LaNi3Zn2 (P6/mmm)
functional: r²SCAN
magnetic moment: 0.00 μB per atom

LaPd2Sb2 (P4/nmm), (112)-oriented surface
functional: r²SCAN+rVV10
work function: 4.18 eV

L12 PdCu3
functional: r²SCAN
formation energy: -0.10 eV per atom

Mg3HgO4 (Pmn21)
functional: r²SCAN
formation energy: -2.20 eV per atom

DyNbO4 (I41/a)
functional: r²SCAN
remark: 4f levels left out
calculated least direct gap: 4.53 eV
measured: DyNbO4 (monoclinic fergusonite, C2/c): band gap 4.93 eV (powder, UV-vis diffuse reflectance)

Zn15MoO16 (Cm), (001)-oriented surface
functional: r²SCAN
surface energy: 0.95 J/m²

Ta5Mo (P4/mmm)
functional: LDA
formation energy: -0.07 eV per atom

Sr5Mo2N7 (P-1)
functional: r²SCAN
shear modulus: 35 GPa
Young's modulus: 90 GPa

AgCuZnGeSe4 (I-4)
functional: r²SCAN+rVV10
shear modulus: 22 GPa
Young's modulus: 60 GPa

barytocalcite barium calcium carbonate
functional: r²SCAN+rVV10
calculated band gap: 5.35 eV

NbCrSi (P-62m), (21-31)-oriented surface
functional: r²SCAN
surface energy: 2.40 J/m²

LuAgSn (P-62m)
functional: r²SCAN
volume: 22.6 Å³ per atom

tetragonal magnesium hydride, (110)-oriented surface
functional: r²SCAN
surface energy: 0.57 J/m²

Rb2CdSiSe4 (I-42m)
functional: r²SCAN
bulk modulus: 23 GPa

BeSiAsP (Cc), beryllium-site sodium
functional: r²SCAN, against HSE06's band edges
defect's acceptor level, above the valence-band top: 0.13 eV
defect's deepest level, from the nearer band edge: 0.13 eV

Mg15Hf48CrN16 (Fmm2)
functional: r²SCAN
shear modulus: 79 GPa
Young's modulus: 195 GPa